DFT results

WTe2 [Pmn21] by B3LYP (remark: it relaxed far from the starting structure) → spin moment of W 0.00 μB
filled skutterudite LaFe4Sb12 by rVV10 → isotropic shear modulus 53.4 GPa, isotropic Young's modulus 131 GPa, isotropic Poisson's ratio 0.228, elastic constant C11 176 GPa, elastic constant C12 32.6 GPa, elastic constant C13 32.6 GPa; vs observed: shear modulus 57 GPa (skutterudite, 298 K, 99% dense), Young's modulus 141 GPa (skutterudite, 298 K, 99% dense), Poisson's ratio 0.23 (skutterudite, 298 K, 99% dense)
Tl6SI4 [P4/mnc] by revTPSS → calculated band gap 1.6 eV; vs observed: band gap 2.04 eV
rock-salt ZrC by DFT (LDA) → lattice constant a 4.642 Å; vs observed: a = 4.698 Å (face-centred cubic)
LiSrAl3N4 [P-1] by DFT (r2SCAN) → lattice constant a 5.837 Å, lattice constant c 9.913 Å, cell angle α 83.69 degrees, cell angle β 76.84 degrees, cell angle γ 79.61 degrees
hexagonal HoMnO3 [P63cm] by HSEsol (remark: 4f levels left out) → calculated band gap 2.6 eV; vs observed: optical gap 1.35 eV (powder, absorption edge)
HoFeO3 [Pnma] by revPBE → static permittivity 54
Cs2CuNbSe4 [Fddd] by DFT-PBE → volume 36 Å³/atom; vs observed: volume 33.39 Å³/atom (293 K, diffraction)
cubic NiS2 by revPBE → lattice constant a 5.693 Å; vs observed: a = 5.687 Å
β-Ga2O3 [C2/m] by revTPSS → energy of formation -1.9 eV/atom; vs observed: formation enthalpy -256 kcal/mol
CrB [Cmcm] by revPBE → energy of formation -0.5 eV/atom; vs observed: formation enthalpy -78.9 kJ/mol (orthorhombic, 298 K)
monoclinic NaSbS2 [C2/c] by DFT-PBE → calculated least direct gap 1.03 eV; vs observed: NaSbS2 (alloy, Fm-3m): smallest direct gap 2.0 eV (film, optical absorption)